First-principles data

wurtzite cadmium(II) selenide (space group P6_3mc, No. 186) / PET-OMAD-S (machine-learned potential) / C44: 12.45 GPa / Hill-averaged Poisson ratio: 0.373 / longitudinal acoustic velocity (polycrystalline average): 3.528 km/s / transverse sound velocity v_t of the polycrystalline aggregate: 1.587 km/s / θ_D from elastic constants: 175.1 K [expt.: C44 13 GPa (hexagonal, 298 K, ultrasound), Poisson's ratio 0.37, longitudinal speed of sound 3.63 km/s, transverse speed of sound 1.54 km/s (single crystal, 300 K, piezoelectrically active shear mode), Debye temperature 181 K]
triclinic ordered Si2.75Ge0.25N4 (space group P1, No. 1), -2% uniaxial strain along [001] / PBEsol / volume per atom: 10.6 Å^3/atom
tetragonal Cd2Cl2CuO2 (space group I4/mmm, No. 139) / rev-vdW-DF2 / calculated density: 6.074 g/cc / average distance from each atom to its closest neighbor: 2.312 Å / a: 3.906 Å / lattice constant c: 14.02 Å / avg. NN distance at the Cd site (4 neighbors): 2.496 Å
MnFeNi6 (space group P4/mmm) / PET-OMat-S (machine-learned potential) / volume per atom: 11.2 Å^3/atom
tetragonal ordered W0.5Mo0.5O2 (space group P-42_1m, No. 113) / PBE / volume per atom: 11.3 Å^3/atom
trigonal PdReTe4 (space group P-3m1, No. 164), at 1.5 GPa / rev-vdW-DF2 / (V − V_0)/V_0: -2.642 %
rock-salt tin(II) selenide / r2SCAN / isotropic shear modulus μ (Hill approximation): 32.31 GPa / Hill-averaged Young's modulus: 80.84 GPa / C11: 138.5 GPa / C12: 11.97 GPa / C44: 19.87 GPa / Hill-averaged Poisson ratio: 0.251 [expt.: SnSe (Pnma): Young's modulus 26.4 GPa (ultrasonic pulse echo), Poisson's ratio 0.37 (ultrasonic pulse echo); SnSe (α, Pnma): shear modulus 16 GPa]
orthorhombic ClFOPb2 (space group Cmme, No. 67), +0.8% biaxial strain in the (001) plane / PBE / volume per atom: 22.3 Å^3/atom [expt.: unstrained ClFOPb2 (Cmme): volume 20.61 Å³/atom (diffraction)]
orthorhombic ordered Si0.125Ge0.875 (space group Amm2, No. 38), +1% uniaxial strain along [010] / HSE06 / calculated minimum direct band gap: 0.435 eV
monoclinic AlGa2O6Sc (space group Cm, No. 8) / LAK / harmonic mean of the directional hole effective masses: 2.453 m_e
monoclinic ordered Pt2Ge0.5Si0.5 (space group C2/m, No. 12) / MACE-MPA-0 (machine-learned potential) (remark: doubtful; without LO-TO splitting) / ω_max(Γ): 337 cm⁻¹
GeSiO4 (space group Cmmm), +2.4% biaxial strain in the (001) plane, other dimensions held / rigid-ion Morse (force field) / strain energy per atom: 17.84 meV/atom / average in-plane stress (tensile positive): 12.33 GPa